Crystal  Space group  Case  Theory  Result  experimental value
rutile GeO2  P42/mnm  +1.5% uniaxial strain along [110], other dimensions held  PBE  lowest zone-center optical phonon frequency (negative if imaginary) 155.7 cm-1  -
RuIr2NbO8  Cmm2  +0.8% uniaxial strain along [001]  vdW-DF-cx  DOS within ~0.4 eV of E$_F$ 0.440 states/eV per atom; maximum site-projected spin moment 0.000 Bohr magnetons  -
SnMgSeTe  P$\bar{6}$m2  -  r2SCAN+rVV10  density 4.099 g cm⁻³; average nearest-neighbour interatomic distance 2.724 Å; unit-cell parameter a 4.485 Å; unit-cell edge length c 16.26 Å; avg. NN distance at the Mg site (3 neighbors) 2.697 Å  -
HTaO$_3$  R3c  -  PBE  theoretical band-gap energy 2.5 eV  HTaO3 (phase not stated): optical gap = 4.7 eV (powder, described as N-doped, UV-vis diffuse reflectance)
scandium aluminum ruthenium oxide Sc$_2$AlRuO$_6$  R3  -  SevenNet-0 (machine-learned potential)  elastic modulus C$_{44}$ 71.68 GPa; Poisson's ratio from the Hill-averaged bulk and shear moduli 0.352; longitudinal wave velocity of the polycrystalline aggregate 7.454 km/s; polycrystalline transverse sound velocity 3.562 km/s; Debye temperature (elastic) 540.2 K  -
In$_5$BN$_6$  P31m  -  HSE06  theoretical lowest direct bandgap 1.125 eV  -
titanium vanadium tungsten germanide TiVWGe$_6$  P2  +2.4% uniaxial strain along [010]  PBE  maximum first-shell bond length around titanium 2.846 Å; average strain perpendicular to the loading direction -0.430 %  -
thallium lead iodide TlPbI$_3$  Cmcm  +4.5% shear strain between [001] and [100]  PBE  theoretical lowest direct bandgap 2.165 eV  unstrained TlPbI3 (Cmcm): band gap = 2.17 eV (single crystal, UV-vis-IR absorption spectroscopy)